Crystal & Space group & System & Functional & Remark & Result & experiment \\
\hline
rhombohedral InSe & - & +3.38% shear strain between [1-100] and [11-20] & r2SCAN+D3(BJ) & - & theoretical minimum direct band gap 0.822 eV & unstrained InSe (rhombohedral, R3m): smallest direct gap 1.35 eV \\
rhombohedral SrMoO$_{4}$ & R$\bar{3}$m & on the lattice of SrUO4 & DFT (PBEsol) & - & theoretical minimum direct band gap 1.147 eV & - \\
orthorhombic FeB$_{2}$ & Pnma & at 5 GPa & PBE0 & - & theoretical minimum direct band gap 2.052 eV & - \\
monoclinic Rb$_{2}$AuCuSe$_{2}$ & C2/m & +2% uniaxial strain along [001] & hybrid DFT (HSE06) & - & theoretical minimum direct band gap 2.456 eV & - \\
cubic BaF$_{2}$ & Fm$\bar{3}$m & +0.8% biaxial strain in the (110) plane & DD-PBE0 & - & theoretical minimum direct band gap 11.47 eV & unstrained BaF2 (fluorite, Fm-3m): smallest direct gap 11.0 eV (single crystal, Γ15-Γ1 interband transition, above exciton peak, reflection spectra) \\
Ag2CuAsS4 & I-4 & - & DFT (PBEsol) & doubtful: the gap is so narrow that the bands may be crossed or inverted & theoretical minimum direct band gap 0.101 eV & - \\
In2AlP2As & Cm & at 1.5 GPa & DFT (r2SCAN) & - & theoretical minimum direct band gap 1.419 eV & - \\
Mg2ZnAs2 & P3m1 & - & HISS+SOC & - & theoretical minimum direct band gap 1.706 eV & - \\
BSe & Fmm2 & - & LDA+SOC & - & theoretical minimum direct band gap 2.849 eV & - \\
rhombohedral YOBr & R$\bar{3}$m & - & DSH & - & theoretical minimum direct band gap 6.590 eV & - \\
rhombohedral FrRb$_{2}$Ag$_{3}$As$_{2}$ & R$\bar{3}$m & - & hybrid DFT (HSE06) & - & theoretical minimum direct band gap 1.964 eV & - \\
orthorhombic B$_{2}$NP & Pmn2$_{1}$ & +1.8% shear strain between [100] and [010] & B1WC & - & theoretical minimum direct band gap 1.665 eV & - \\
hexagonal LiO & P$\bar{6}$m2 & +1.5% shear strain between [0001] and [11-20] & DFT (r2SCAN) & - & theoretical minimum direct band gap 2.821 eV & unstrained LiO (P63/mmc): optical gap 3.0 eV (powder, 295 K, UV/Vis diffuse reflectance) \\
cubic TaIrSi & F$\bar{4}$3m & -2.25% biaxial strain in the (001) plane & AK13 & - & theoretical minimum direct band gap 1.378 eV & - \\
trigonal Na$_{3}$In$_{3}$SeS$_{5}$ & P31m & at 2 GPa & GW (G0W0@HSE06) & - & theoretical minimum direct band gap 3.531 eV & - \\
SrOF & C2/m & - & hybrid DFT (HSE06) & - & theoretical minimum direct band gap 5.796 eV & - \\
tetragonal Sr$_{3}$CaBr$_{8}$ & I4/mmm & - & DFT (PBEsol) & - & theoretical minimum direct band gap 4.010 eV & - \\
trigonal Na$_{6}$OTe$_{2}$ & P$\bar{3}$m1 & - & SOGGA11-X & - & theoretical minimum direct band gap 4.073 eV & - \\
zinc-blende CdTe & F-43m & +4.5% uniaxial strain along [110] & RS-DDH & - & theoretical minimum direct band gap 1.322 eV & unstrained CdTe (zinc blende, F-43m): band gap 1.5 eV \\
monoclinic AgZnGaSe$_{3}$ & Cm & - & hybrid DFT (HSE06) & - & theoretical minimum direct band gap 1.138 eV & - \\
anatase TiO$_{2}$ & I4$_{1}$/amd & - & hybrid DFT (HSE06) & - & theoretical minimum direct band gap 3.986 eV & smallest direct gap 3.98 eV (anatase, experiment quoted from earlier work) \\
monoclinic Ga$_{3}$TeSe$_{2}$ & Cm & -1% biaxial strain in the (001) plane & HSE06+D3(BJ) & - & theoretical minimum direct band gap 1.447 eV; E$_{strained}$ − E$_{unstrained}$ 1.270 meV/atom; mean in-plane stress (negative in compression) -0.834 GPa & - \\
orthorhombic Ga$_{6}$AlAsSb$_{6}$ & Imm2 & -1% uniaxial strain along [100] & optB86b-vdW & doubtful: the gap is so narrow that the bands may be crossed or inverted & theoretical minimum direct band gap 0.026 eV & - \\
orthorhombic Cs$_{2}$CaI$_{3}$Cl & Immm & - & DD-RSH-CAM & - & theoretical minimum direct band gap 6.686 eV & - \\
tetragonal MgGeN$_{2}$ & I$\bar{4}$2d & at 6 GPa & GLLB-SC & - & theoretical minimum direct band gap 4.864 eV & MgGeN2 (Pna21): band gap 4.28 eV (film, optical transmittance) \\
rhombohedral SrCaTe$_{2}$ & R$\bar{3}$m & - & DD-RSH-CAM & - & theoretical minimum direct band gap 3.659 eV & - \\
monoclinic YWN$_{3}$ & Pm & +1.2% biaxial strain in the (001) plane & hybrid DFT (HSE06) & - & theoretical minimum direct band gap 1.640 eV & - \\
trigonal InAl$_{5}$As$_{3}$Sb$_{3}$ & P3m1 & - & hybrid DFT (HSE06) & - & theoretical minimum direct band gap 1.044 eV & - \\
tetragonal RbMgSb & P4/nmm & at 0.5 GPa & DFT (PBEsol) & - & theoretical minimum direct band gap 1.152 eV & - \\
trigonal CaZn$_{7}$O$_{8}$ & P3m1 & - & hybrid DFT (HSE06) & - & theoretical minimum direct band gap 2.819 eV & - \\
trigonal TiSi$_{2}$O$_{6}$ & P$\bar{3}$1m & - & hybrid DFT (HSE06) & - & theoretical minimum direct band gap 4.112 eV & - \\
2H-WTe$_{2}$ & P6$_{3}$/mmc & - & HISS+SOC & - & theoretical minimum direct band gap 1.034 eV & - \\